Calculated properties

- InVO4 (space group Pbcn, #60): a fit to the RPA's screening (on r2SCAN's bands) screening wavenumber 1.40 Å⁻¹
- CrMoN2 (space group P-1, #2): r2SCAN meta-GGA cell volume per atom 9.5 Å³ per atom
- zinc-blende GeSi: r2SCAN+rVV10 magnetization M 0.00 μB/atom
- ScCr2Si2 (space group I4/mmm, #139): r2SCAN meta-GGA shear modulus G 61 GPa, elastic modulus 153 GPa
- PtIn4 (space group R-3m, #166): r2SCAN meta-GGA D_calc 8.88 g/cm³, E_coh 3.39 eV/atom, D(E_F) 0.31 per eV per atom
- V6C5 (space group P-1), no spin: r2SCAN meta-GGA D_calc 5.74 g/cm³, E_coh 6.63 eV/atom, D(E_F) 0.507 per eV per atom
- Cs10CrAs14O4I2 (space group P1), no spin: r2SCAN+rVV10 D_calc 4.14 g/cm³, E_coh 3.23 eV/atom
- LaCu3O6 (space group P21/m): r2SCAN meta-GGA magnetization M 0.00 μB/atom
- ZrTa5C2 (space group P21/m, #11), no spin: r2SCAN meta-GGA cell volume per atom 15.4 Å³ per atom
- Hf3P4 (space group I-43d): r2SCAN meta-GGA enthalpy of formation -1.10 eV/atom
- Sr2In3N2 (space group Pmmn): r2SCAN meta-GGA D_calc 5.46 g/cm³, decomposition energy (negative if stable) 81 meV per atom, E_coh 3.40 eV/atom, D(E_F) 0.33 per eV per atom
- NiGaF5 (space group I-42d, #122): r2SCAN+U enthalpy of formation -2.62 eV/atom
- KTa20Te10 (space group I4/m, #87): r2SCAN meta-GGA D_calc 10.68 g/cm³, decomposition energy (negative if stable) 46 meV per atom, E_coh 6.16 eV/atom, D(E_F) 0.79 per eV per atom
- Na2In3Bi3 (space group P3m1, #156): DFT (PBEsol) incompressibility 26 GPa
- KCN (space group P4/mmm, #123): DD-RSH-CAM computed E_g^dir − E_g (DD-RSH-CAM) 0.01 eV
- NiAlTaO4(O2) (space group P21, #4): r2SCAN+U maximum local moment m_max 1.65 Bohr magnetons, μ_0M 0.00 T, energy of the lowest non-ferromagnetic order relative to the ferromagnetic state -12 meV per magnetic atom
- W5Si3-type Cr5Si3, no spin: r2SCAN meta-GGA cell volume per atom 11.5 Å³ per atom [measured: Cr5Si3 (I4/mcm): volume 12.18 Å³/atom (diffraction)]
- Y2Cr3S12 (space group P-1): HSE06 hybrid DFT magnetization M 0.00 μB/atom
- VO (space group R-3m, #166): HSE06 hybrid DFT cell volume per atom 10.5 Å³ per atom [measured: VO (Fm-3m): volume 8.57 Å³/atom (diffraction)]
- Pd2HfO6 (space group C2/m, #12): r2SCAN meta-GGA D_calc 7.60 g/cm³, decomposition energy (negative if stable) 56 meV per atom, E_coh 5.02 eV/atom
- Th2NiC2 (space group I4/mmm, #139): r2SCAN meta-GGA magnetization M 0.00 μB/atom
- LiAgZr2N2S2 (space group Pm, #6): r2SCAN meta-GGA incompressibility 84 GPa
- Lu2Zn2O5 (space group P21/c, #14): r2SCAN meta-GGA D_calc 8.11 g/cm³, decomposition energy (negative if stable) 63 meV per atom, E_coh 5.68 eV/atom
- FeGeF7 (space group P21/c, #14): r2SCAN+U+rVV10 enthalpy of formation -2.58 eV/atom
- GdInO2 (space group P-1, #2): r2SCAN meta-GGA (remark: the magnetic order is undecided) magnetization M 0.00 μB/atom
- La3V6Ge5 (space group P2/m, #10): r2SCAN meta-GGA magnetization M 0.00 μB/atom
- LaMnF6 (space group P4/nmm, #129): r2SCAN+U cell volume per atom 16.2 Å³ per atom
- YFe10Ge2 (space group Immm, #71): r2SCAN meta-GGA shear modulus G 75 GPa, elastic modulus 190 GPa
- Sc2VTe5 (space group C2/m, #12): HSE06+D3 magnetization M 0.00 μB/atom
- Zr9C (space group Cmmm, #65): r2SCAN meta-GGA cell volume per atom 21.5 Å³ per atom
- Bi2IrSe5 (space group P21/m, #11): r2SCAN+rVV10 enthalpy of formation -0.39 eV/atom
- La5P3Te (space group Cm, #8): HSE06 hybrid DFT computed band gap E_g 0.00 eV